| Formula | Space group | Case | Functional | Volume [Å³/atom] | experiment |
|---|---|---|---|---|---|
| SrCO3 (strontium carbonate) | Ama2 | - | DFT-PBE | 14.8 | SrCO3 (Pnma): volume 12.76 Å³/atom (diffraction) |
| Mn2F5 | Imma | - | r²SCAN+U | 14.8 | - |
| AuCsI2 | I-42m | - | r²SCAN+rVV10 | 43.0 | - |
| NbSeBr | R3m | - | r²SCAN+rVV10 | 23.7 | - |
| Rb3Mn2Pd2F12 | Pmm2 | - | r²SCAN+U | 15.5 | - |
| FeCsO2 | C2/c | - | r²SCAN+rVV10 | 20.0 | - |
| AlMnSb2O6 | P1 | - | DFT-r2SCAN | 15.3 | - |
| Ni5F12 | P312 | - | r²SCAN+U | 10.8 | - |
| Mn7Pr8GeO24 | P-1 | - | r²SCAN+U | 12.1 | - |
| IrCuLa2O6 | P2_1/c | - | DFT-r2SCAN | 12.6 | - |
| CoO(OH) (cobalt oxyhydroxide) | R3m | spin-unpolarized | DFT-r2SCAN | 7.7 | CoO(OH) (P63/mmc): volume 7.77 Å³/atom (diffraction) |
| SbAsF8 | P1 | - | r²SCAN+D4 | 14.6 | SbAsF8 (P21/m): volume 15.48 Å³/atom (diffraction) |
| AlB3O6 (aluminum metaborate) | I2_12_12_1 | - | DFT-PBE | 18.8 | - |
| CuCs4O4 | C2/m | - | DFT-r2SCAN | 23.7 | - |
| Ru2PrP2 | I4/mmm | - | DFT-r2SCAN | 17.3 | - |
| Tl2BO4F | P-3m1 | - | r²SCAN+rVV10 | 16.9 | - |
| NaMnSi2O6 | C2/c | - | DFT-PBE | 11.0 | volume 10.60 Å³/atom (diffraction) |
| SrLuRu4Ge4 | P4/mmm | - | DFT-r2SCAN | 18.3 | - |
| HfCuCsTe3 | Cmcm | - | DFT-PBE | 33.2 | - |
| Ho2S3 | C2/m | - | r²SCAN+rVV10 | 24.9 | - |
| PbCdIrBa5 | Fmmm | - | DFT-r2SCAN | 40.0 | - |
| Pb2PtI6 | P21/c | - | r²SCAN+rVV10 | 36.0 | - |
| CuNi2Sc2Si5 | Ibam | - | DFT-r2SCAN | 14.1 | - |
| Mg(SO3F)2·2H2O | P-1 | - | r²SCAN+rVV10 | 10.7 | - |
| Hf2LiN | P6_3/mmc | - | DFT-r2SCAN | 17.2 | - |
| Ta2MoB2 | P4/mbm | - | DFT-r2SCAN | 12.1 | - |
| Sr2MgP2 | Cmc21 | - | LAK | 27.2 | - |
| NaMnF4 | C2/c | - | r²SCAN+U+rVV10 | 11.9 | NaMnF4 (P21/c): volume 12.81 Å³/atom (diffraction) |
| Ca(BF4)2 (calcium tetrafluoroborate) | P2_1 | - | DFT-r2SCAN | 13.0 | Ca(BF4)2 (Pbca): volume 12.56 Å³/atom (diffraction) |
| AuP2O6 | Pbam | - | DFT-r2SCAN | 14.9 | - |
| NbSbO4F2 | I2_12_12_1 | - | DFT-r2SCAN | 18.1 | - |
| scheelite-type lithium gadolinium tungstate | I-4 | - | DFT-r2SCAN | 12.5 | - |